formula  space group  theory  remark  E$_{form}$ [eV per atom]  experiment
B$_4$P$_2$BiSb  #115  r2SCAN+rVV10  doubtful: it includes the strain energy of another functional's geometry  0.21  -
BeAgVO$_4$  #82  LDA  -  -2.19  -
BaAlAuGa$_2$  #44  vdW-DF2  -  -0.56  -
BaCaH2O2At2  Cm  r2SCAN+D3(BJ)  -  -2.04  -
Ag$_3$SO$_4$F  #215  r2SCAN  -  -1.02  -
ordered Ba$_{0.75}$Ca$_{0.25}$S  #65  mBEEF  -  -2.36  -
ZrIrCuIn  #216  optB88-vdW  -  -0.41  -
MgCu$_2$SiTe$_3$Se  #8  SCAN  doubtful: it includes the strain energy of another functional's geometry  -0.37  -
SrGaTaSe$_5$  #15  r2SCAN+D3(BJ)  -  -1.09  -
ZrSe$_2$Cl$_2$  #2  PET-OMAD-S+D3(BJ) (machine-learned potential)  -  -1.38  -
Zn2ZrTi  P4mm  r2SCAN+rVV10  -  -0.16  -
K$_2$H$_2$S  #139  PBEsol  -  -0.66  -
chalcopyrite AGSe  #122  PET-MAD-S 1.6 (machine-learned potential)  -  -0.54  formation enthalpy = -239.4 kJ/mol (298 K, EMF)
In4SbN3  P-43m  HSE06  doubtful: it includes the strain energy of another functional's geometry  0.34  -
HfPdAgAl  F-43m  rMS-RPBEl  -  -0.54  -
TlPN$_2$  #227  rVV10  -  -0.05  -
CsAlTe$_2$  #15  mBEEF  -  -1.03  -
KVBr$_5$Cl  #44  SCAN  doubtful: it includes the strain energy of another functional's geometry  -1.23  -
CaPtZnAl$_2$  #107  r2SCAN-L  -  -0.68  -
aluminum selenide  #9  PET-OMAD-S+D3(BJ) (machine-learned potential)  -  -0.75  formation enthalpy = -569 kJ/mol (298 K, thermochemical tables)
AgAuSn  #216  SevenNet-0 (machine-learned potential)  -  -0.11  -
Rb$_2$Cu$_2$SeTe  #187  PET-MAD-S 1.6 (machine-learned potential)  -  -0.74  -
TaReS$_3$Te  #156  r2SCAN+D3(BJ)  -  -0.72  -
Zr4PdAg  Cmmm  rev-vdW-DF2  -  -0.30  -